First-principles data

Q: What does MACE-MPA-0 (machine-learned potential) give for ordered Ca₀.₅Sr₀.₅TiO₃ (Pmm2) (+0.75% uniaxial strain along [100])?
A: The average volume per atom is 12.3 A^3/atom.

Task: estimate the Stillinger-Weber (force field) result for 4H-ZnS (-1.5% biaxial strain in the (0001) plane).
Answer: average volume per atom 19.5 A^3/atom
In experiments on unstrained ZnS (4-layer polytype, P63mc), the volume is 19.81 Å³/atom (diffraction).

Q: What does r²SCAN give for VZnAsO₆ (Cm)?
A: The average volume per atom is 11.9 A^3/atom.

Q: What does PBE+D3(BJ) give for SnTiNb2S8 (P3m1)?
A: The average volume per atom is 19.4 A^3/atom.

Q: What does revPBE give for In4GaAlN6 (Cm)?
A: The average volume per atom is 14.8 A^3/atom.

Q: What does rev-vdW-DF2 give for HfSSe (C2/m)?
A: The average volume per atom is 23.6 A^3/atom.

Task: estimate the PBE result for ordered In₀.₅Al₁.₅O₃ (R3̄).
Answer: average volume per atom 9.8 A^3/atom

Q: What does rVV10 give for TlSe-type In₀.₅Ga₀.₅Se (I4/mcm)?
A: The average volume per atom is 26.9 A^3/atom.

Task: estimate the PBEsol result for ordered Na₀.₅Li₀.₅FeP (P4mm) (-1% biaxial strain in the (001) plane).
Answer: average volume per atom 14.6 A^3/atom

Task: estimate the PBE result for SnO₂ (P3₂21).
Answer: average volume per atom 18.3 A^3/atom
When SnO2 (P42/mnm) is measured, the volume is 11.92 Å³/atom (diffraction).

Q: What does PBEsol give for HfSiC2 (P63mc)?
A: The average volume per atom is 13.0 A^3/atom.

Task: estimate the r²SCAN+rVV10 result for Sb₂Sr₂CaFe₂O₈ (I4/mmm) (remark: doubtful).
Answer: average volume per atom 14.0 A^3/atom

Q: What does GFN1-xTB (tight binding) give for Pt₂ZrSe₆ (P3̄m1) (+1.2% biaxial strain in the (0001) plane) (remark: doubtful: it relaxed to a cell whose proportions differ from the given one's by over 8%)?
A: The average volume per atom is 20.4 A^3/atom.

Q: What does PET-OMAD-S (machine-learned potential) give for β′-AgZn (Pm-3m) (-2% biaxial strain in the (001) plane)?
A: The average volume per atom is 15.1 A^3/atom.
When unstrained AgZn (Pm-3m) is measured, the volume is 15.72 Å³/atom (diffraction).

Task: estimate the SevenNet-l3i5 (machine-learned potential) result for alpha-Ti₂O₃.
Answer: average volume per atom 10.6 A^3/atom
As measured, it has a volume of 10.44 Å³/atom (diffraction).

Q: What does WC give for CaCuO2 (P4/mmm)?
A: The average volume per atom is 11.6 A^3/atom.

Q: What does MACE-MPA-0 (machine-learned potential) give for CoRh₇Ru₆ (P3m1) (-1% biaxial strain in the (0001) plane)?
A: The average volume per atom is 13.6 A^3/atom.

Task: estimate the PET-OMat-S (machine-learned potential) result for Nb₇MoN₈ (P2/m).
Answer: average volume per atom 11.0 A^3/atom

Q: What does PBEsol give for Cr₂ZnO₂Se₂ (Cm) (spins alternating (010) planes)?
A: The average volume per atom is 15.4 A^3/atom.

Task: estimate the PBEsol result for Na2CO3 (C2/m).
Answer: average volume per atom 11.4 A^3/atom
As measured, it has a volume of 11.56 Å³/atom (295 K, diffraction).

Task: estimate the r²SCAN result for TiPtLa₂S₆ (Fm3̄m).
Answer: average volume per atom 21.2 A^3/atom

Task: estimate the rev-vdW-DF2 result for Si3C2Ge (P3m1) (at 4 GPa).
Answer: average volume per atom 13.3 A^3/atom

Task: estimate the SevenNet-l3i5+D3(BJ) (machine-learned potential) result for WZ AlAs.
Answer: average volume per atom 22.8 A^3/atom
Measurements on AlAs (F-43m) find a volume of 22.67 Å³/atom (diffraction).

Task: estimate the PBEsol result for Ge5C7 (Cm) (at 6 GPa).
Answer: average volume per atom 11.5 A^3/atom

Q: What does LDA give for rock-salt PbSe (Fm3̄m)?
A: The average volume per atom is 27.4 A^3/atom.
Experimentally, it has a volume of 28.45 Å³/atom (120 K, diffraction).

Q: What does PET-OMat-S (machine-learned potential) give for Fe₂V (P3̄m1)?
A: The average volume per atom is 11.5 A^3/atom.

Q: What does PBEsol give for ordered Sn₀.₅Si₀.₅O₂ (Cc)?
A: The average volume per atom is 16.6 A^3/atom.

Task: estimate the GFN1-xTB (tight binding) result for ordered Si₀.₅Ge₀.₅ (P6̄m2) (-1.5% biaxial strain in the (10-10) plane).
Answer: average volume per atom 22.7 A^3/atom

Task: estimate the PBEsol result for zircon-type YAsO4 (I41/amd).
Answer: average volume per atom 13.1 A^3/atom
When it is measured, the volume is 12.40 Å³/atom (diffraction).

Q: What does MACE-MPA-0 (machine-learned potential) give for Hf₂PbSrO₆ (Pmm2)?
A: The average volume per atom is 14.4 A^3/atom.

Q: What does PET-MAD-S 1.6 (machine-learned potential) give for ordered BaZr₀.₅Ti₀.₅O₃ (Pmm2) (-0.75% uniaxial strain along [001])?
A: The average volume per atom is 13.9 A^3/atom.

Task: estimate the SevenNet-l3i5 (machine-learned potential) result for Ir2PtRuSi4 (Pm).
Answer: average volume per atom 14.4 A^3/atom